Simulation summary

* tin silicide SnSi7 [#215]: PET-OMAD-S (machine-learned potential) (remark: without LO-TO splitting) highest-frequency Γ mode without LO–TO splitting 476 1/cm
* SnSi3 [P-4m2]: GFN1-xTB (tight binding) (remark: without LO-TO splitting) highest-frequency Γ mode without LO–TO splitting 454 1/cm
* L12 YIn3: vdW-DF-cx (remark: without LO-TO splitting) highest-frequency Γ mode without LO–TO splitting 168 1/cm
* CO2 [#154]: GGA-PBEsol (remark: without LO-TO splitting) highest-frequency Γ mode without LO–TO splitting 1178 1/cm [experiment: CO2 (alpha-CO2 (cubic), Pa-3): highest zone-centre phonon = 2344 cm⁻¹ (film, 65 K, infrared transmission spectroscopy)]
* MgGeN2 [#160], +2% biaxial strain parallel to (0001): LDA (remark: doubtful; without LO-TO splitting) highest-frequency Γ mode without LO–TO splitting 817 1/cm
* cubic SrTiO3: GGA-PBEsol (remark: without LO-TO splitting) highest-frequency Γ mode without LO–TO splitting 533 1/cm [experiment: highest zone-centre phonon = 546 cm⁻¹ (cubic perovskite, earlier experimental reports)]
* CuPt-ordered Ga2PAs [#160], uniaxial strain ε = +0.5% along [11-20]: GFN1-xTB (tight binding) (remark: without LO-TO splitting) highest-frequency Γ mode without LO–TO splitting 303 1/cm
* Al-Mo compound AlMo [#65], with the lattice vectors of TiMo: GGA-PBE (remark: without LO-TO splitting) highest-frequency Γ mode without LO–TO splitting 359 1/cm
* LuGa3 [Pm-3m]: GGA-PBE (remark: without LO-TO splitting) highest-frequency Γ mode without LO–TO splitting 176 1/cm
* NaMnF3 [Pm-3m]: MACE-MPA-0 (machine-learned potential) (remark: not the ground state; without LO-TO splitting) highest-frequency Γ mode without LO–TO splitting 460 1/cm
* magnesite (MgCO3) [R-3c]: MACE-MPA-0 (machine-learned potential) (remark: without LO-TO splitting) highest-frequency Γ mode without LO–TO splitting 1400 1/cm [experiment: highest zone-centre phonon = 1446 cm⁻¹ (single crystal, Raman)]
* Pb3S2Se [#164], under uniaxial strain of +1.5% in the [0001] direction, other dimensions fixed: GGA-PBEsol (remark: without LO-TO splitting) highest-frequency Γ mode without LO–TO splitting 225 1/cm
* Be2Cd2SeTe3 [R3m]: GGA-PBE (remark: without LO-TO splitting) highest-frequency Γ mode without LO–TO splitting 504 1/cm
* SnSiO4 [#3]: rigid-ion Morse (force field) (remark: without LO-TO splitting) highest-frequency Γ mode without LO–TO splitting 1005 1/cm
* matlockite (PbFCl), (001) plane strained biaxially by -2.25%, remaining dimensions unchanged: CHGNet 0.3.0 (machine-learned potential) (remark: without LO-TO splitting) highest-frequency Γ mode without LO–TO splitting 365 1/cm
* Al6P2As3Sb [#8], uniaxial strain ε = +0.8% along [001]: GFN1-xTB (tight binding) (remark: without LO-TO splitting) highest-frequency Γ mode without LO–TO splitting 402 1/cm